ZrNbZn4 in #216 | GGA-PBEsol | mean atomic volume: 15.2 Å^3/atom
SnO2 in C2/m | DFT-LDA | mean atomic volume: 12.5 Å^3/atom; vs measured: SnO2 (P42/mnm): volume = 11.91 Å³/atom (diffraction)